Simulation summary

Compound, Symmetry, Method, Remark, Result, experiment
Ca₂ScVO₆, "I4/m, tetragonal", PBE, -, density 3.861 g/cm³; mean distance to the nearest neighbour 2.015 Å; lattice constant a 5.444 Å; lattice constant c 7.894 Å; mean distance from Ca to its 12 nearest neighbours 2.762 Å, -
SnGe₂Si₂₁, "Cmm2, orthorhombic", PBE, -, density 2.637 g/cm³; mean distance to the nearest neighbour 2.374 Å; lattice constant a 9.527 Å; lattice constant b 11.72 Å; lattice constant c 9.627 Å; mean distance from Ge to its 4 nearest neighbours 2.430 Å, -
YNi2Rh3, Cmmm, PBEsol, -, density 9.502 g/cm³; mean distance to the nearest neighbour 2.538 Å; lattice constant a 4.887 Å; lattice constant b 8.836 Å; lattice constant c 4.168 Å; mean distance from Ni to its 6 nearest neighbours 2.477 Å, -
Pb₂SeS, "P4/mmm, tetragonal", PBE, -, density 7.606 g/cm³; mean distance to the nearest neighbour 3.061 Å; mean distance from Se to its 6 nearest neighbours 3.061 Å; mean distance from S to its 6 nearest neighbours 3.061 Å, -
thortveitite-type Cd₂V₂O₇, -, LDA, -, density 4.947 g/cm³; mean distance to the nearest neighbour 1.787 Å; lattice constant a 6.837 Å; lattice constant b 8.889 Å; lattice constant c 4.967 Å; β of the conventional cell 102.7 °, "a = 7.088, b = 9.091, c = 4.963 Å (on the paper's own axes)"
Na₂LiSb, "P6₃mc, hexagonal", PBEsol, -, density 2.815 g/cm³; mean distance to the nearest neighbour 2.917 Å; lattice constant a 5.189 Å; lattice constant c 8.839 Å; mean distance from Na to its 9 nearest neighbours 3.255 Å; mean distance from Li to its 9 nearest neighbours 3.203 Å, -
Hf₅MnAs₄, "C2/m, monoclinic", PBEsol, -, density 11.47 g/cm³; mean distance to the nearest neighbour 2.653 Å; lattice constant a 13.30 Å; lattice constant b 3.676 Å; lattice constant c 9.624 Å; β of the conventional cell 129.9 °, -
Cd3Hg3S3TeSe2, P31m, PBEsol, -, density 6.582 g/cm³; mean distance to the nearest neighbour 2.578 Å; lattice constant a 7.415 Å; lattice constant c 6.997 Å; mean distance from Te to its 4 nearest neighbours 2.778 Å; mean distance from Se to its 4 nearest neighbours 2.628 Å, -
HfMoN₂, "P-6, hexagonal", PBE, -, density 10.79 g/cm³; mean distance to the nearest neighbour 2.095 Å; lattice constant a 5.255 Å; lattice constant c 5.839 Å; mean distance from Mo to its 3 nearest neighbours 2.101 Å, -
Mg₄Cd₂P₂I₅Cl, "I4/mmm, tetragonal", PBE, -, density 4.479 g/cm³; mean distance to the nearest neighbour 2.866 Å; lattice constant a 8.191 Å; lattice constant c 11.65 Å; mean distance from Cl to its 4 nearest neighbours 2.791 Å; mean distance from I to its 4 nearest neighbours 2.924 Å, -
Cu₃TaSeS₃, "R3m, rhombohedral", r2SCAN, -, density 5.349 g/cm³; mean distance to the nearest neighbour 2.333 Å; lattice constant a 7.900 Å; lattice constant c 9.421 Å; mean distance from S to its 4 nearest neighbours 2.336 Å; mean distance from Se to its 4 nearest neighbours 2.475 Å, -
K₂Na₃CuSb₂, "R3m, rhombohedral", PBEsol, -, density 3.226 g/cm³; mean distance to the nearest neighbour 2.979 Å; lattice constant a 5.465 Å; lattice constant c 27.12 Å; mean distance from K to its 7 nearest neighbours 3.479 Å; mean distance from Na to its 7 nearest neighbours 3.385 Å, -
PbGe₂Si₉C₁₂, "P3m1, trigonal", PBEsol, -, density 4.641 g/cm³; mean distance to the nearest neighbour 1.912 Å; lattice constant a 6.322 Å; lattice constant c 7.745 Å; mean distance from Pb to its 4 nearest neighbours 2.150 Å; mean distance from Ge to its 4 nearest neighbours 1.977 Å, -
SrCaCrReO6, F-43m, PBE, doubtful, density 6.460 g/cm³; mean distance to the nearest neighbour 2.110 Å; lattice constant a 7.802 Å; mean distance from Sr to its 12 nearest neighbours 2.758 Å; mean distance from Ca to its 12 nearest neighbours 2.758 Å, -
Lu₂TaNbO₈, "P2, monoclinic", PBE, -, density 8.335 g/cm³; mean distance to the nearest neighbour 1.975 Å; lattice constant a 5.018 Å; lattice constant b 5.714 Å; lattice constant c 5.234 Å; β of the conventional cell 93.55 °, -
Li4Zn4AsP3, P-43m, PBEsol, -, density 4.044 g/cm³; mean distance to the nearest neighbour 2.471 Å; lattice constant a 5.725 Å; mean distance from P to its 8 nearest neighbours 2.469 Å; mean distance from As to its 8 nearest neighbours 2.510 Å, -